crystal, symmetry, system, lab value, functional, remark, result
ordered Ge₀.₅Si₂.₅N₄, "Pm, #6", under biaxial strain of -3.6% in the (001) plane, -, GFN1-xTB (tight binding), -, direction-averaged hole mass m_h (harmonic mean) 2.211 m0; ΔE vs. the undeformed cell 31.22 meV/atom; mean in-plane normal stress in the tension-positive convention -12.35 GPa
K6O2BrI, P4/mmm, -, -, SevenNet-0 (machine-learned potential), -, bulk elastic modulus 20 GPa
fcc Co, -, nonmagnetic calculation, Co (Fm-3m): volume 11.13 Å³/atom (diffraction), GGA-PBEsol, -, cell volume per atom 9.9 Å³ per atom
CdSnGe₂O₇, "C2, #5", under biaxial strain of -1.6% in the (001) plane, -, GGA-PBEsol, -, direction-averaged hole mass m_h (harmonic mean) 2.391 m0; ΔE vs. the undeformed cell 3.449 meV/atom; mean in-plane normal stress in the tension-positive convention -2.537 GPa
WReO₆, "P4/mmm, #123", "-3.6% biaxial strain parallel to (001), zero out-of-plane strain", -, GGA-PBE, -, ⟨d_NN⟩ 1.842 angstrom; maximum first-shell bond length around oxygen 1.927 angstrom
GeSb2Se2Te2, -, sheet, -, HSE, doubtful, IP 6.02 eV
Al4PAsSb2, Cm, -, -, r2SCAN+rVV10, -, m_e* 0.34 m0
zinc-blende AlP, -, uniaxial strain ∥ [001]: -0.75%, "unstrained AlP (zincblende, F-43m): static permittivity 9.8 (298 K)", LDA, -, ε(0) 10.5
Sr₂TiSnO₆, "P4/mmm, #123", external pressure of 8 GPa, -, GGA-PBEsol, -, unit cell dimension a 3.932 angstrom; cell length c 7.833 angstrom; density ρ 6.003 g/cm^3; ⟨d_NN⟩ 2.095 angstrom; shortest Sn–neighbor distance in the first coordination shell 1.966 angstrom; maximum first-shell bond length around tin 2.026 angstrom
CuAu-ordered In₀.₅Ga₀.₅P, -, -, "In0.5Ga0.5P (alloy, F-43m): band gap 1.9 eV (298 K, direct, random alloy (disordered Ga/In))", WC, -, computed min. direct gap 0.926 eV
ZnCr₂O₄, "Fd-3m, #227", under biaxial strain of -1.2% in the (001) plane, "unstrained ZnCr2O4 (Fd-3m): volume 10.32 Å³/atom (298 K, diffraction)", MACE-MPA-0 (machine-learned potential), not the ground state, cell volume per atom 10.7 Å³ per atom
InTe, "P6₃/mmc, #194", -, InTe (I4/mcm): bulk modulus 28.7 GPa (high-pressure diffraction), PBE+D3(BJ), -, bulk elastic modulus 23 GPa
ScPdC₂, "P4/nmm, #129", -, -, GGA-PBE, -, electronic DOS in a window of about ±0.2 eV centered on the Fermi energy 0.389 states/eV per atom
SrCu₂O₂, "I4₁/amd, #141", -, -, GGA-PBE, -, lowest zone-center optical phonon frequency (negative if imaginary) 55.71 cm^-1; average high-frequency dielectric constant 5.887; n_∞ (orientational average) 2.426
KTaO₃, "Pm-3m, #221", under biaxial strain of +1.6% in the (111) plane, "unstrained KTaO3 (Pm-3m): band gap 3.55 eV (295 K, spectroscopic ellipsometry)", GW (G0W0 from LDA), -, computed electronic band gap 3.43 eV
Nb₂Se₃, "P2₁/m, #11", under biaxial strain of -1.5% in the (001) plane, "Nb2Se3 (P21/m): a = 6.503, b = 3.434, c = 9.215 Å (diffraction, on the paper's own axes); unstrained Nb2Se3 (Mo2S3 type, P21/m): density 7.012 g/cm³ (X-ray density, X-ray diffraction)", r²SCAN, -, unit cell dimension a 6.501 angstrom; lattice constant b 3.417 angstrom; cell length c 9.357 angstrom; density ρ 6.946 g/cm^3; ⟨d_NN⟩ 2.573 angstrom; shortest Nb–neighbor distance in the first coordination shell 2.510 angstrom
zinc-blende NbN, -, -, NbN (Fm-3m): volume 10.47 Å³/atom (diffraction), r²SCAN, -, cell volume per atom 13.4 Å³ per atom
PdAu, "Pm-3m, #221", using the PdCu cell parameters, -, r²SCAN, -, electronic DOS in a window of about ±0.2 eV centered on the Fermi energy 0.492 states/eV per atom
ScAlNb₂O₈, "Cm, #8", -, -, r²SCAN, -, cell volume per atom 12.8 Å³ per atom
K2TaSbO6, P4/mmm, +3% uniaxial strain along [110], -, SevenNet-0 (machine-learned potential), -, ΔE vs. the undeformed cell 9.346 meV/atom; uniaxial stress σ (positive in tension) 7.547 GPa
MgScSe₂I, "I-4m2, #119", -, -, PET-OMAD-S+D3(BJ) (machine-learned potential), -, lowest zone-center optical phonon frequency (negative if imaginary) 28.60 cm^-1
Fe₂PtPd, "Cmmm, #65", external pressure of 8 GPa, -, LDA, -, total magnetic moment per atom 1.57 μB/atom
MgZn₂O₃, "Cmc2₁, #36", applied [010]–[100] shear of +1.5%, -, LDA+U, -, direction-averaged hole mass m_h (harmonic mean) 0.893 m0
CsInCl4, R-3m, -, -, GGA-PBEsol, -, computed min. direct gap 2.214 eV